Computed values

InSe, ultrathin sheet, in-plane ε_xx = ε_yy = -2% by PET-OMat-S (machine-learned potential) (remark: without LO-TO splitting) → highest zone-center phonon frequency 222 cm-1
InAgCs2Cl6 double perovskite (Fm-3m), P = 0.5 GPa by PET-OMat-S+D3(BJ) (machine-learned potential) → volume 28.5 Å³/atom; vs measured: InAgCs2Cl6 (Fm-3m) at ambient pressure: volume = 28.68 Å³/atom (213 K, diffraction)
AlB3As4 (P-43m), (001)-plane biaxial strain: -3% by DFT-PBEsol → density 4.889 g/cm³, mean distance to the nearest neighbour 2.124 Å, shortest distance from Al to its first shell of neighbours 2.297 Å, longest distance from Al to its first shell of neighbours 2.297 Å, strain normal to the (001) plane 2.071 %
ScTaO4 (Cmc21), -1.5% uniaxial strain along [010] by SevenNet-0 (machine-learned potential) → volume 12.9 Å³/atom
Ag2AuPd (Pmm2), (001) biaxial strain, ε_∥ = -3%, ε_⊥ = 0 by DFT-PBEsol → energy relative to the unstrained cell 34.91 meV/atom, mean in-plane stress, positive in tension -12.52 GPa
ordered MnZr0.5Ti0.5O3 (R3), (0001)-plane biaxial strain: +1.2% by DFT-PBEsol (remark: not the ground state) → strain normal to the (0001) plane -1.167 %
SiGe2N4 (P21/m), +4.5% [001]/[010] shear strain by PET-MAD-S 1.6 (machine-learned potential) → energy relative to the unstrained cell 6.110 meV/atom, shear stress 3.747 GPa
V5Ta2TiC4 (P3m1), (0001)-plane biaxial strain: -4.5% by DFT-PBEsol → volume 10.9 Å³/atom
BiCuCl4 (C2/m) by PBEsol0 → calculated smallest direct gap 2.863 eV
Pb5SSe4 (Immm) by DFT-r2SCAN → lattice constant a 4.338 Å, lattice constant b 6.143 Å, lattice constant c 21.70 Å, density 7.947 g/cm³, mean distance to the nearest neighbour 3.051 Å, shortest distance from S to its first shell of neighbours 3.005 Å
HfSeO, ultrathin sheet by HSE06@PBE → calculated smallest direct gap 2.698 eV
GeSiN2O (Cc) by SevenNet-0+D3(BJ) (machine-learned potential) → volume 12.8 Å³/atom
ordered Ta0.5Nb0.5C (P-6m2), in the unit cell of TaNbN2 by DFT-PBEsol → density of states within about 0.4 eV of the Fermi level 0.694 states/eV per atom
Si3Sb4 (P63) by DFT-PBE → volume 32.8 Å³/atom
In2GaP2Sb (P3m1) by DFT-PBEsol → calculated band gap 0.00 eV
cristobalite-like BAsO4, uniaxially strained by +2% along [110] by DFT-PBE → lowest optical phonon at the zone centre (negative if imaginary) 193.0 cm⁻¹
Al3SbAs2 (P3m1), -4.5% biaxial strain in the (0001) plane by DFT-PBE → energy relative to the unstrained cell 47.12 meV/atom, mean in-plane stress, positive in tension -6.920 GPa
ordered In0.4Al0.6P0.6As0.4 (R3m) by SCAN → hole mass (harmonic mean over directions) 0.268 m_e
Al4P3As (P-4m2) by AM05 → elastic constant C33 119.8 GPa, elastic constant C44 57.43 GPa, Poisson's ratio (Hill average) 0.264, Vickers hardness (empirical estimate) 6.733 GPa, longitudinal speed of sound in a polycrystal 7.199 km/s, transverse speed of sound in a polycrystal 4.077 km/s
ordered CdS0.2Te0.8 (R3m) by DFT-PBEsol (remark: doubtful: the gap is so narrow that the bands may be inverted) → mean electron effective mass 0.05 m_e
Pb7S4Se3 (R-3m), uniaxially strained by +2.25% along [0001], zero transverse strain by DFT-PBE → hole mass (harmonic mean over directions) 0.154 m_e, energy relative to the unstrained cell 3.192 meV/atom, uniaxial stress, positive in tension 1.645 GPa
GeTe, ultrathin sheet, in-plane ε_xx = ε_yy = -0.5% by DFT-PBEsol → electron affinity 3.48 eV
cubic perovskite TiBaO3, +1.8% [001]/[110] shear strain by DFT-HSE06 → calculated smallest direct gap 3.185 eV; vs measured: unstrained TiBaO3 (Pm-3m): band gap = 3.41 eV (thermal gap from high-temperature equilibrium conductivity (above 600 C), conductivity minimum vs PO2)
ordered PbHf0.5Ti0.5O3 (Fm-3m), (001)-plane biaxial strain: +0.75% by DFT-r2SCAN → calculated band gap 2.75 eV